Simulation summary

## ordered Sc0.75Al0.25N in I4/mmm
rVV10 results
calculated E_g^dir: 0.414 eV

## WMoTe4 in P-6m2
GW (G0W0@PBE) results
calculated E_g^dir: 1.288 eV

## Mo2Se3Te in P3m1, -1.2% biaxial strain in the (0001) plane
PBE results
calculated E_g^dir: 1.211 eV
measured: Mo2Se3Te (alloy, P63/mmc): optical gap = 1.42 eV (1 layer, photoluminescence peak)

## ScCu2GaO4 in C2/m, fixed ScCu2AlO4 cell
LDA results
calculated E_g^dir: 1.605 eV

## MgCdSe2 in P3m1
PBE0@PBE results
calculated E_g^dir: 2.811 eV

## Sn2GeTe3 in P-3m1, +1% biaxial strain in the (0001) plane
PBE results
remark: doubtful: the gap is so narrow that the bands may be crossed or inverted
calculated E_g^dir: 0.070 eV

## WN2 in P-6m2, +2% uniaxial strain along [1-100]
r2SCAN results
calculated E_g^dir: 1.581 eV

## ordered Sc0.5Al0.5N in P3m1, under 16 GPa
PBE results
calculated E_g^dir: 2.125 eV